- high-pressure clinoenstatite (magnesium metasilicate) (space group C2/c, #15), +2% (100) biaxial strain: DD-RSH-CAM reflectivity at 589 nm 4.443 %, index of refraction n for 589 nm light 1.534, absorption index k at 589 nm 0.000, index of refraction n for 193 nm light 1.609, absorption index k at 193 nm 0.000 [expt.: unstrained MgSiO3 (clinoenstatite): refractive index 1.66 (at 589 nm, single value)]
- AlWSe$_{4}$ (space group C2/m, #12): MGGAC reflectivity at 589 nm 39.53 %, index of refraction n for 589 nm light 3.001, absorption index k at 589 nm 1.961, index of refraction n for 193 nm light 2.204, absorption index k at 193 nm 1.765
- SnGe3S4 (space group Pmmm): r2SCAN reflectivity at 589 nm 58.54 %, index of refraction n for 589 nm light 5.184, absorption index k at 589 nm 3.430, index of refraction n for 193 nm light 0.897, absorption index k at 193 nm 1.785
- GaCuMg$_{4}$ (space group I422, #97), P = 4 GPa: r2SCAN reflectivity at 589 nm 78.86 %, index of refraction n for 589 nm light 1.774, absorption index k at 589 nm 5.087, index of refraction n for 193 nm light 0.380, absorption index k at 193 nm 1.729
- Ru$_{6}$TiScB (space group P4$_{2}$/mmc, #131): PBEsol reflectivity at 589 nm 59.76 %, absorption index k at 589 nm 3.835, index of refraction n for 193 nm light 1.088, absorption index k at 193 nm 2.211
- lead zirconium oxide (PbZrO$_{3}$) (space group R$\bar{3}$c, #167), +4.5% [1$\bar{1}$00]/[0001] shear strain: HSE06+BSE reflectivity at 589 nm 20.27 %, index of refraction n for 589 nm light 2.638 [expt.: unstrained PbZrO3 (Pbam): refractive index 2.18 (at 589 nm, middle principal value)]
- AlIr$_{3}$ (space group I4/mcm, #140): r2SCAN reflectivity at 589 nm 57.20 %, index of refraction n for 589 nm light 3.796, absorption index k at 589 nm 3.532, index of refraction n for 193 nm light 1.674, absorption index k at 193 nm 1.846
- Mg3CdAg2 (space group P4/mmm): r2SCAN reflectivity at 589 nm 83.89 %, index of refraction n for 589 nm light 1.440, absorption index k at 589 nm 5.459, index of refraction n for 193 nm light 0.443, absorption index k at 193 nm 1.438
- InAlSc$_{4}$Si$_{4}$ (space group P4/m, #83): mBEEF reflectivity at 589 nm 52.32 %, index of refraction n for 589 nm light 3.837, absorption index k at 589 nm 2.965, index of refraction n for 193 nm light 1.582, absorption index k at 193 nm 2.430
- lutetium(III) oxide (Lu$_{2}$O$_{3}$) (space group Cmcm, #63), -3% (010) biaxial strain: r2SCAN reflectivity at 589 nm 13.68 %, index of refraction n for 589 nm light 2.174, absorption index k at 589 nm 0.000, index of refraction n for 193 nm light 2.575, absorption index k at 193 nm 0.452 [expt.: unstrained Lu2O3 (Ia-3): refractive index 1.9349 (single crystal, at 589.3 nm, small-prism refractometry)]
- InGaAl8As4Bi6 (space group Pm, no. 6), using the InGaAl8As4Sb6 cell parameters: PBEsol reflectivity at 589 nm 42.24 %, index of refraction n for 589 nm light 4.385, absorption index k at 589 nm 1.171, index of refraction n for 193 nm light 0.891, absorption index k at 193 nm 2.266
- WZr$_{2}$Si$_{2}$ (space group P4/mbm, #127), (001) plane strained biaxially by +2.4%, remaining dimensions unchanged: TM reflectivity at 589 nm 50.90 %, index of refraction n for 589 nm light 3.543, absorption index k at 589 nm 2.868, index of refraction n for 193 nm light 2.143, absorption index k at 193 nm 2.575
- BiHg$_{3}$I$_{3}$ (space group Pm, #6), under uniaxial strain of -4.5% in the [010] direction, other dimensions fixed: PBEsol reflectivity at 589 nm 35.52 %, index of refraction n for 589 nm light 3.198, absorption index k at 589 nm 1.488, index of refraction n for 193 nm light 1.419, absorption index k at 193 nm 1.741
- ScPdNS (space group P4/mmm), on the lattice of ScNiNS: r2SCAN reflectivity at 589 nm 59.42 %, index of refraction n for 589 nm light 1.277, absorption index k at 589 nm 2.720, index of refraction n for 193 nm light 2.029, absorption index k at 193 nm 1.225
- TaFeLaBaO$_{6}$ (space group I$\bar{4}$, #82): PBEsol reflectivity at 589 nm 16.52 %, index of refraction n for 589 nm light 2.350, absorption index k at 589 nm 0.196, index of refraction n for 193 nm light 2.085, absorption index k at 193 nm 1.215
- Ta4Mo3 (space group I4/mmm), +2% uniaxial strain along [100], other dimensions held: r2SCAN reflectivity at 589 nm 53.68 %, index of refraction n for 589 nm light 3.450, absorption index k at 589 nm 3.161, index of refraction n for 193 nm light 1.106, absorption index k at 193 nm 3.171
- YAlO2S (space group P4mm), -2.4% biaxial strain in the (001) plane: HSE06+BSE reflectivity at 589 nm 14.89 %, index of refraction n for 589 nm light 2.257
- Cd3ZnS3Te (space group Amm2): r2SCAN reflectivity at 589 nm 30.59 %, index of refraction n for 589 nm light 3.400, absorption index k at 589 nm 0.482, index of refraction n for 193 nm light 1.579, absorption index k at 193 nm 2.022
- In$_{5}$ReCe (space group P4/mmm, #123): PBEsol reflectivity at 589 nm 49.44 %, index of refraction n for 589 nm light 2.829, absorption index k at 589 nm 2.778, index of refraction n for 193 nm light 0.991, absorption index k at 193 nm 2.546
- Cu5Al2 (space group I4/mmm), at 2.5 GPa: PBEsol reflectivity at 589 nm 65.41 %, index of refraction n for 589 nm light 1.369, absorption index k at 589 nm 3.196, index of refraction n for 193 nm light 1.260, absorption index k at 193 nm 1.946
- Cu$_{5}$Pd$_{4}$ (space group C2/m, #12), at the lattice parameters of Pd$_{4}$Ag$_{5}$: r2SCAN reflectivity at 589 nm 58.74 %, index of refraction n for 589 nm light 2.080, absorption index k at 589 nm 3.268, index of refraction n for 193 nm light 1.019, absorption index k at 193 nm 1.379
- Al$_{2}$InNAsP (space group Pm, #6): PBEsol reflectivity at 589 nm 29.16 %, index of refraction n for 589 nm light 3.307, absorption index k at 589 nm 0.353, index of refraction n for 193 nm light 1.683, absorption index k at 193 nm 2.481
- Pb$_{7}$Si$_{2}$C$_{3}$ (space group P3m1, #156): r2SCAN reflectivity at 589 nm 60.45 %, index of refraction n for 589 nm light 2.247, absorption index k at 589 nm 3.490, index of refraction n for 193 nm light 1.298, absorption index k at 193 nm 1.852
- 1T-palladium diselenide (space group P$\bar{3}$m1, #164), under uniaxial strain of +2% in the [1$\bar{1}$00] direction, other dimensions fixed: LDA reflectivity at 589 nm 69.09 %, index of refraction n for 589 nm light 2.724, absorption index k at 589 nm 4.624, index of refraction n for 193 nm light 1.807, absorption index k at 193 nm 1.118